Calculated properties

Formula	Symmetry	System	Theory	Result	lab value
ordered GaSb0.25P0.25As0.5	Pm	superlattice with a 1 + 1 repeat	GGA-PBEsol	calculated density 5.151 g cm⁻³; mean nearest-neighbour distance 2.434 Å; length of lattice vector a 7.008 Å; unit-cell edge length b 4.044 Å; unit cell dimension c 7.016 Å; β (conventional cell) 109.5 deg	-
CoCu3NiPt	P3m1	superlattice with a 2 + 2 repeat	GGA-PBEsol	calculated density 11.71 g cm⁻³; mean nearest-neighbour distance 2.491 Å; length of lattice vector a 2.583 Å; unit cell dimension c 24.70 Å; avg. distance from Ni to its 12 NNs 2.524 Å; avg. distance from Pt to its 12 NNs 2.622 Å	-
CuGaSSe	I212121	superlattice with a 3 + 3 repeat	GGA-PBE	calculated density 4.863 g cm⁻³; mean nearest-neighbour distance 2.363 Å; length of lattice vector a 5.516 Å; unit-cell edge length b 5.528 Å; unit cell dimension c 32.83 Å; avg. distance from Se to its 4 NNs 2.436 Å	-
GeS2Se2Zn2	P-42m	superlattice with a 2 + 2 repeat	LDA	calculated density 4.743 g cm⁻³; mean nearest-neighbour distance 2.296 Å; length of lattice vector a 5.411 Å; unit cell dimension c 10.17 Å; avg. distance from S to its 3 NNs 2.277 Å; avg. distance from Se to its 3 NNs 2.392 Å	-
Nb2S2TeSe	R3m	1 + 1 superlattice	PBE+D3(BJ)	calculated density 6.128 g cm⁻³; mean nearest-neighbour distance 2.539 Å; length of lattice vector a 3.409 Å; unit cell dimension c 36.88 Å; avg. distance from Se to its 3 NNs 2.612 Å; avg. distance from Te to its 3 NNs 2.802 Å	-
Cl6Cs2InTl	Fm-3m	superlattice with a 1 + 1 repeat	GGA-PBE	calculated density 3.713 g cm⁻³; mean nearest-neighbour distance 2.894 Å; length of lattice vector a 11.26 Å; avg. distance from Tl to its 6 NNs 3.074 Å; avg. distance from In to its 6 NNs 2.555 Å	-
ordered CsSnI0.5Br0.5Cl2	P4/mmm	superlattice with a 1 + 1 repeat	GGA-PBE	calculated density 3.648 g cm⁻³; mean nearest-neighbour distance 3.094 Å; length of lattice vector a 5.618 Å; unit cell dimension c 12.29 Å; avg. distance from Br to its 2 NNs 2.936 Å; avg. distance from I to its 2 NNs 3.208 Å	-
MnCdAsI	P3m1	-	GGA-PBE	calculated density 6.073 g cm⁻³; mean nearest-neighbour distance 2.786 Å; length of lattice vector a 4.019 Å; unit cell dimension c 7.218 Å; avg. distance from As to its 3 NNs 2.597 Å	-
CoFeNi	Pmc21	superlattice with a 2 + 2 repeat	GGA-PBE	calculated density 8.624 g cm⁻³; mean nearest-neighbour distance 2.479 Å; length of lattice vector a 12.28 Å; unit-cell edge length b 5.034 Å; unit cell dimension c 4.324 Å; avg. distance from Co to its 12 NNs 2.503 Å	-
Zn2SeS	P3m1	4 + 4 superlattice	GGA-PBEsol	calculated density 4.829 g cm⁻³; mean nearest-neighbour distance 2.364 Å; length of lattice vector a 3.884 Å; unit cell dimension c 25.46 Å; avg. distance from S to its 4 NNs 2.348 Å; avg. distance from Se to its 4 NNs 2.416 Å	-
Ge4HfTaZr2	Pmmm	superlattice with a 2 + 2 repeat	GGA-PBE	calculated density 9.263 g cm⁻³; mean nearest-neighbour distance 2.729 Å; length of lattice vector a 3.889 Å; unit-cell edge length b 4.991 Å; unit cell dimension c 15.38 Å; avg. distance from Ta to its 4 NNs 2.710 Å	-
NSr2	R-3m	-	r²SCAN	calculated density 3.507 g cm⁻³; mean nearest-neighbour distance 2.605 Å; length of lattice vector a 3.842 Å; unit cell dimension c 21.03 Å; avg. distance from Sr to its 3 NNs 2.605 Å	density 3.547 g/cm³ (X-ray), a = 3.85 Å